Calculated properties

With GGA-PBEsol, we obtain for Ir3Fe3Pd [Cmcm, orthorhombic] (under 3 GPa pressure) a DOS near E_F (about ±0.4 eV) of 1.164 states/eV per atom and a maximum local spin moment of 2.493 μB.
With r²SCAN, we obtain for W2FePt9 [P4/mmm, tetragonal] a DOS near E_F (about ±0.4 eV) of 0.812 states/eV per atom, a spin polarization near E_F of -49.93 %, a VRH shear modulus G of 90.60 GPa, a VRH-averaged elastic modulus E of 244.7 GPa, a C11 of 362.4 GPa and a C12 of 233.6 GPa.
Calculations on HfZr7C4N [R3m, rhombohedral] with HSE06 yield a DOS near E_F (about ±0.4 eV) of 0.267 states/eV per atom.
With r²SCAN, we obtain for Cu2MgSnS3Se [Cc, monoclinic] (in the Cu2CdSnS3Se lattice) a DOS near E_F (about ±0.4 eV) of 0.341 states/eV per atom.
Calculations on manganese diboride [P6/mmm, hexagonal] (+1.2% strain applied along the [0001] axis) with r²SCAN yield a DOS near E_F (about ±0.4 eV) of 0.148 states/eV per atom, a maximum local spin moment of 3.039 μB, a μ_orb of the most magnetic element of 0.005 μB, a strain energy E_s of 1.058 meV/atom and an axial stress under uniaxial loading (tensile positive) of 3.420 GPa. In the lab, unstrained MnB2 (P6/mmm) shows an ordered moment of 2.6 μB (for Mn, by neutron diffraction).
Calculations on Hf3TiP4 [P-3m1, trigonal] with LAK yield a DOS near E_F (about ±0.4 eV) of 0.299 states/eV per atom.
With GGA-PBEsol, we obtain for MnPd4Pt [C2/m, monoclinic] ((001) biaxial strain, ε = +3%) a DOS near E_F (about ±0.4 eV) of 1.112 states/eV per atom, a maximum local spin moment of 3.955 μB, a strain energy E_s of 25.91 meV/atom and an average of the two in-plane principal stresses (tension taken as positive) of 8.718 GPa.
With r²SCAN, we obtain for Zr2OsCo [R-3m, rhombohedral] (+3% biaxial (110) strain at constant perpendicular cell length) (remark: not the ground state) a DOS near E_F (about ±0.4 eV) of 0.531 states/eV per atom, a maximum local spin moment of 1.691 μB, a strain energy E_s of 35.31 meV/atom and an average of the two in-plane principal stresses (tension taken as positive) of 10.23 GPa.
With MS0, we obtain for Ti4GaC3 MAX phase a DOS near E_F (about ±0.4 eV) of 0.238 states/eV per atom.
With GGA-PBEsol, we obtain for Co2Pt5Ni3Si5 [R3m, rhombohedral] a DOS near E_F (about ±0.4 eV) of 0.845 states/eV per atom.
With r²SCAN, we obtain for TaWV2Se8 [Imm2, orthorhombic] (treated as non-magnetic) a DOS near E_F (about ±0.4 eV) of 0.612 states/eV per atom.
With r2SCAN+SOC, we obtain for Ir4Pt6Ni2CuAu3 [P1] a DOS near E_F (about ±0.4 eV) of 1.039 states/eV per atom.